DFT results

Calculations on CoAgAl2 (Fm-3m) (at 10 GPa) with PET-OMat-S (machine-learned potential) yield a volume per atom of 13.1 A^3/atom.
With r2SCAN meta-GGA, we obtain for ordered Hf₀.₅Ti₀.₅O₂ (P4̄2₁m, no. 113) (+0.5% biaxial strain in the (001) plane) a volume per atom of 11.5 A^3/atom.
Calculations on Sc9Al3SO2 (P-3m1) with HSE06 hybrid DFT yield a volume per atom of 18.1 A^3/atom.
Calculations on AgMnS₂ (P6₃/mmc, no. 194) with DFT (PBEsol) yield a volume per atom of 16.7 A^3/atom.
With r2SCAN meta-GGA, we obtain for IrIn₂BiO₈ (Cmmm, no. 65) (+0.8% biaxial strain in the (001) plane) a volume per atom of 12.9 A^3/atom.
Calculations on C₄H₆O₂Te₂ (P1̄, no. 2) with PET-OMAD-S+D3(BJ) (machine-learned potential) yield a volume per atom of 12.0 A^3/atom.
Calculations on Al3B3N3SbP2 (P31m) (+0.75% biaxial strain in the (0001) plane) with HSE06 hybrid DFT yield a volume per atom of 12.4 A^3/atom.
With r²SCAN+rVV10, we obtain for C₄H₁₅B₁₁Br₆Sn (P1̄, no. 2) a volume per atom of 13.4 A^3/atom.
With r2SCAN meta-GGA, we obtain for FrAgSnCl₂F₄ (C2, no. 5) (+1.6% biaxial strain in the (001) plane) a volume per atom of 26.0 A^3/atom.
Calculations on beryllium diphosphide (P2₁/c, no. 14) (+1% biaxial strain in the (010) plane) with CHGNet 0.3.0 (machine-learned potential) yield a volume per atom of 16.2 A^3/atom.
With PET-OMat-S (machine-learned potential), we obtain for Ta₂MnIn (P4/mmm, no. 123) a volume per atom of 17.3 A^3/atom.
Calculations on Hf2Ta6SiGe3 (C2) with r2SCAN meta-GGA yield a volume per atom of 17.1 A^3/atom.
With r2SCAN meta-GGA, we obtain for Ti₂Ru₂CoCuAl₂ (P4̄m2, no. 115) a volume per atom of 13.3 A^3/atom.
With r2SCAN meta-GGA, we obtain for Mn₃Ge (I4/mmm, no. 139) a volume per atom of 12.9 A^3/atom.
Calculations on Hf₂IrRhCo₂Ga₂ (P4̄m2, no. 115) with r2SCAN meta-GGA yield a volume per atom of 14.7 A^3/atom.
Experimentally, TiS (P63/mmc) has a volume of 15.18 Å³/atom (diffraction). Calculations on NiAs-type titanium monosulphide with r2SCAN meta-GGA yield a volume per atom of 14.8 A^3/atom.